Calculated properties

formula	symmetry	method	V/N [Å^3/atom]	experiment
cubic francium nickel chloride (Fr$_2$NiCl$_6$)	Fm$\bar{3}$m, no. 225	r²SCAN	32	-
tetragonal Zr$_2$AuAg intermetallic	P4/mmm, no. 123	EAM (force field)	21	-
forsterite (Mg2SiO4)	Pnma	rigid-ion Morse (force field)	11	volume = 10.37 Å³/atom (295 K, diffraction)
hexagonal Sr$_2$AgPdAu$_8$ intermetallic	P$\bar{6}$m2, no. 187	MACE-MPA-0 (machine-learned potential)	22	-
monoclinic Ba$_2$SnSiS$_6$	C2, no. 5	MACE-MPA-0 (machine-learned potential)	28	-
orthorhombic Ti$_5$VRh$_6$ intermetallic	Immm, no. 71	r²SCAN+D3(BJ)	14	-
La2Ni3PtSi3Ge	P-4m2	r²SCAN+rVV10	17	-
orthorhombic Mg$_5$ZnGeO$_8$	Immm, no. 71	rigid-ion Morse (force field)	10	-
orthorhombic Co$_3$IrAl$_2$Ga$_2$ intermetallic	Pmmm, no. 47	r²SCAN	12	-
rhombohedral hafnium palladium nickel silicide (Hf$_2$PdNiSi$_2$)	R3m, no. 160	HISS	17	-
orthorhombic WSeTe	Pmmn, no. 59	rVV10	24	-
tetragonal lead zinc rhenium oxide (Pb$_2$ZnReO$_6$)	I4/m, no. 87	r²SCAN	13	-
triclinic niobium vanadium sulfide (NbV$_3$S$_{12}$)	P1, no. 1	rev-vdW-DF2	17	-
rhombohedral Lu$_8$C$_3$N	R$\bar{3}$m, no. 166	r²SCAN	20	-
Hf2SSe3	Pmn21	r²SCAN+D3(BJ)	25	-
MgZn3In4As4Se4	R3m	r²SCAN	26	-
tetragonal TaNb$_2$W$_3$ intermetallic	P4/mmm, no. 123	r²SCAN+SOC	17	-
monoclinic CdZn$_3$SeTe$_3$	Cm, no. 8	r²SCAN	29	-
tetragonal SnGeC$_2$	P$\bar{4}$m2, no. 115	PET-OMat-S (machine-learned potential)	14	-
hexagonal Y$_3$Sc$_3$RhPb$_2$ intermetallic	P$\bar{6}$2m, no. 189	PET-OMAD-S (machine-learned potential)	25	-
hexagonal Fe$_3$Sn intermetallic	P6$_3$/mmc, no. 194	PBEsol	13	volume = 13.98 Å³/atom (diffraction)
Ag12In3Au	Fmm2	MACE-MPA-0 (machine-learned potential)	19	-
monoclinic Nb$_2$WMo$_8$ intermetallic	C2/m, no. 12	MACE-MPA-0 (machine-learned potential)	16	-
Ag2HgSiSe2Te2	Aem2	PBEsol	28	-